Computed values

zirconium nitride (ZrN) (Fm-3m), lattice fixed to that of TiN / DFT-PBE / near-Fermi-level density of states (DOS, window half-width ≈ 0.2 eV) 0.255 states/eV per atom / Fermi-surface average of vF 12.31 10⁵ m/s / GH 241.3 GPa / E_Hill 641.2 GPa / single-crystal elastic constant C11 1380 GPa / single-crystal elastic constant C12 246.5 GPa [measured: unstrained ZrN (cubic rocksalt, Fm-3m): shear modulus = 157 GPa; unstrained ZrN (fcc, Fm-3m): Young's modulus = 510 GPa]
Gd4CoIn (F-43m) / PBE+U / lattice constant a 13.70 angstrom
rock-salt lithium hydride, (111)-plane biaxial strain: -2.4% / DFT-PBE / V/N 7.8 Å³ per atom [measured: unstrained LiH (Fm-3m): volume = 8.45 Å³/atom (diffraction)]
NbW2TiSe8 (P3m1) / PBE+D3(BJ) / V/N 20.5 Å³ per atom
CuZn2AlSe4 (I-42m) / DFT (LDA) / formation energy from the elements -0.66 eV/atom
W3Mo (R-3m), +1% biaxial strain in the (0001) plane / MACE-MPA-0 (machine-learned potential) / energy difference ΔE with respect to the unstrained lattice 4.976 meV/atom / average in-plane normal stress (+ tensile, − compressive) 4.916 GPa
PbGaAlTe4 (I222) / MACE-MPA-0 (machine-learned potential) / V/N 33.0 Å³ per atom
GaAlN2 (P3m1), (10-10)-plane biaxial strain: +0.5% / DFT-PBEsol / lattice constant c 15.35 angstrom / D_calc 4.710 g/cm3 / mean nearest-neighbor separation 1.916 angstrom / shortest bond length from N to its first coordination sphere 1.903 angstrom / distance from N to its farthest first-shell neighbor 1.970 angstrom / lattice strain perpendicular to the (10-10) planes -0.317 %